Q: What does r2SCAN give for monoclinic KSc2InSe4 [No. 10] (gap: HSE06, wavelength: 589, thickness: 500)?
A: The theoretical Kane energy at the minimum direct band gap is 0.37 eV.

Q: What does r2SCAN give for orthorhombic NaPrCr2O6 [No. 65] (remark: 4f moments left out)?
A: The site magnetic moment (max.) is 1.57 μ_B, the magnetisation μ0M is 0.00 T, the abs((N_↑ − N_↓)/(N_↑ + N_↓)) at EF is 0.0 % and the FM stabilisation energy against the most favourable competing order is -74 meV per magnetic atom.

Q: What does r2SCAN+rVV10 give for monoclinic YC2O4Cl3 [No. 12]?
A: The magnetic moment is 0.00 μ_B/atom.

Q: What does r2SCAN+U give for rhombohedral Li7Fe6O12F [No. 148]?
A: The mean atomic volume is 8.9 Å³/atom.

Q: What does PBE give for KPt4B4 [I4/m]?
A: The magnetic moment is 0.00 μ_B/atom.

Task: estimate the HSE06 result for orthorhombic Fr2AgTaS4 [No. 70].
Answer: theoretical direct gap Eg^dir 3.61 eV

Task: estimate the r2SCAN result for orthorhombic EuWB4 [No. 65].
Answer: magnetic moment 1.01 μ_B/atom

Task: estimate the HSE06 result for monoclinic dysprosium metaborate [No. 15] (remark: 4f levels left out).
Answer: theoretical band-gap energy 7.63 eV

Q: What does PBE give for hexagonal TaCr2 [No. 194]?
A: The mean atomic volume is 13.9 Å³/atom.
Experiment gives TaCr2 (P63/mmc) a volume of 14.11 Å³/atom (diffraction).

Q: What does r2SCAN+U give for Mn2TiO5 [Cmcm]?
A: The mean atomic volume is 11.5 Å³/atom.

Task: estimate the r2SCAN+U result for orthorhombic Mn2FeCl6 [No. 60].
Answer: theoretical direct gap Eg^dir 2.89 eV

Task: estimate the PBE result for trigonal CaMgFeH6 [No. 164].
Answer: heat of formation -0.29 eV per atom